DFT (LDA) run on RhPtAl2 (P4/mmm), at the lattice parameters of RhNiAl2 finished: average DOS within approximately ±0.2 eV of the Fermi level = 0.514 states/eV per atom, average Fermi velocity = 4.903 10⁵ m/s
DFT-PBEsol run on cadmium iodide, 2D form, under an in-plane biaxial strain of +0.8% finished: VBM depth below vacuum = 6.35 eV
PET-OMAD-S (machine-learned potential) run on Ga2Al3N4As (R3m) finished: formation enthalpy = -0.72 eV per atom
GLLB-SC run on layered lithium cobalt oxide (R-3m), -1.5% (11-20) biaxial strain, out-of-plane dimension fixed finished: average electron effective mass = 1.76 m₀
DFT-PBE run on lanthanum oxyselenide (P-3m1), -3% biaxial strain parallel to (0001) finished: lowest zone-center optical phonon frequency (negative if imaginary) = 99.48 cm⁻¹
DFT (LDA) run on WCoGe (P-62m) finished: average DOS within approximately ±0.2 eV of the Fermi level = 1.295 states/eV per atom, spin polarization around the Fermi energy = -14.93 %, max. atomic spin moment ms = 0.407 μB
DFT-PBE run on KLaZr2O6 (P4/mmm), external pressure of 2.5 GPa finished: mean atomic volume = 14.2 Å³/atom
DFT-PBE run on chalcopyrite LiInSe2 (I-42d) finished: bulk modulus K = 31 GPa
DFT (LDA) run on MoSSe (P-3m1) finished: calculated minimum vertical band gap = 1.583 eV
SevenNet-0 (machine-learned potential) run on ScCu2InO4 (P312) finished: mean atomic volume = 13.7 Å³/atom
r2SCAN+rVV10 run on CrHf4NbN6 (P-3m1), +2.4% uniaxial strain along [0001], other dimensions held finished: magnetic moment = 0.18 Bohr magnetons per atom
PET-OMAD-S (machine-learned potential) run on Mg4PI5 (P-62m) finished: lowest zone-center optical phonon frequency (negative if imaginary) = -92.00 cm⁻¹
DFT-PBEsol run on CsBiZr2O6 (P4/mmm) finished: calculated band gap = 2.01 eV
DFT-PBE run on Pd (Fm-3m) finished: mean atomic volume = 15.3 Å³/atom [expt.: volume 14.75 Å³/atom (diffraction)]
PBE+U run on Pb2MnSb6O18 (R3m) finished: formation enthalpy = -1.80 eV per atom
PET-OMAD-S (machine-learned potential) run on Ge3Hf3N8 (R3) finished: elastic stiffness c11 = 195.1 GPa, elastic stiffness c12 = 105.8 GPa, elastic stiffness c13 = 120.4 GPa, elastic stiffness c33 = 278.4 GPa, elastic stiffness c44 = 38.24 GPa
optB86b-vdW run on tungsten diselenide, 2D form finished: electron affinity (EA) = 3.64 eV
optB86b-vdW run on SnGeP2 (R3m) finished: average electron effective mass = 0.33 m₀
SevenNet-l3i5 (machine-learned potential) run on MgSnP2 (P3m1) finished: elastic stiffness c44 = 19.11 GPa, Poisson's ratio (Voigt–Reuss–Hill average) = 0.310, vL (polycrystal) = 4.850 km/s, transverse sound velocity vt of the polycrystalline aggregate = 2.545 km/s, Debye temperature from elastic constants = 286.8 K
PET-OMat-S (machine-learned potential) run on Sn (Pm-3m) finished: G_Hill = 15.08 GPa, Young's modulus (Voigt–Reuss–Hill average) = 40.84 GPa, elastic stiffness c11 = 120.2 GPa, elastic stiffness c12 = 9.91 GPa, elastic stiffness c44 = 3.69 GPa, Poisson's ratio (Voigt–Reuss–Hill average) = 0.354 [expt.: Sn (I41/amd): shear modulus 20 GPa, Poisson's ratio 0.36; Sn (β, I41/amd): Young's modulus 54 GPa]
DFT-PBEsol run on Ni6GaAl (P4/mmm) finished: a = 3.523 angstrom, lattice parameter c = 7.051 angstrom, mass density = 8.516 g/cm³, nearest-neighbor distance averaged over all atoms = 2.490 angstrom, minimum distance from Al to its nearest neighbors = 2.489 angstrom, maximum first-shell bond length around aluminum = 2.491 angstrom
DFT-HSE06 run on CuAlCr2Se6 (R3) finished: max. atomic spin moment ms = 3.090 μB
LAK run on In3GaN4 (P3m1) finished: hole eff. mass (directional harmonic avg.) = 0.182 m₀
PET-MAD-S 1.6 (machine-learned potential) run on SrSn2 (P6/mmm) finished: lowest zone-center optical phonon frequency (negative if imaginary) = 47.63 cm⁻¹
DFT-r2SCAN run on Ag (R-3m) finished: average DOS within approximately ±0.2 eV of the Fermi level = 0.265 states/eV per atom, average Fermi velocity = 14.01 10⁵ m/s
B3LYP run on CuAlSiSe4 (I-4), -3% biaxial strain parallel to (001) finished: calculated band gap = 3.17 eV
DFT-PBEsol run on MgCdGa4O8 (F-43m) finished: static εr = 10.8
PET-OMat-S (machine-learned potential) run on IrMoNi2Si4 (Pm) finished: lowest zone-center optical phonon frequency (negative if imaginary) = 114.2 cm⁻¹
DFT-r2SCAN run on powellite (calcium molybdate), -1.5% biaxial strain parallel to (001) finished: strain perpendicular to the (001) plane = 1.194 %
DFT-PBEsol run on SnZnSe2 (P4/mmm), at the lattice parameters of SnZnTe2 finished: calculated band gap = 0.00 eV
HSE06@PBE run on GaAlO3 (P21), +1.5% uniaxial strain along [100] finished: calculated minimum vertical band gap = 5.122 eV [expt.: GaAlO3 (alloy, R-3c): band gap 6.45 eV (film, XPS energy-loss onset)]
PBEsol+D3 run on SnSSe (P3m1), -1.6% biaxial strain parallel to (0001) finished: calculated minimum vertical band gap = 0.689 eV